Calculations on TaScSr2O6 in P2_1/c with DFT-r2SCAN yield a calculated direct band gap of 4.05 eV.
Calculations on GaCoO3 in R3c with DFT-HSE06 yield a calculated direct band gap of 3.53 eV.
Calculations on β-GaSe in P6_3/mmc with DFT-HSE06 yield a calculated direct band gap of 2.22 eV, a crystallographic density Dx of 4.51 g cm⁻³ and a formation energy ΔEcp relative to the most competing phases of -113 meV atom⁻¹. In experiments on it, the smallest direct gap is 1.97 eV (powder, diffuse reflectance) and the density is 5.03 g/cm³ (hexagonal).
With DFT-HSE06, we obtain for Cd2Li2AsI3 in P-4m2 a calculated direct band gap of 2.31 eV.
With DFT-r2SCAN, we obtain for TiFeOsSi in P3m1 a calculated direct band gap of 0.70 eV.
With DFT-r2SCAN, we obtain for Be7SiN6 in Pmn2_1 a calculated direct band gap of 4.58 eV.
With DFT-HSE06, we obtain for molybdomenite (PbSeO3) a calculated direct band gap of 4.06 eV, a calculated E_gap with SO coupling of 3.76 eV, a crystallographic density Dx of 6.76 g cm⁻³ and a formation energy ΔEcp relative to the most competing phases of 12 meV atom⁻¹. As measured, it has a band gap of 3.17 eV and a density of 7.12 g/cm³ (molybdomenite, calculated from X-ray cell).
Calculations on HgC2N2 in I-42d with DFT-HSE06 yield a calculated direct band gap of 6.22 eV.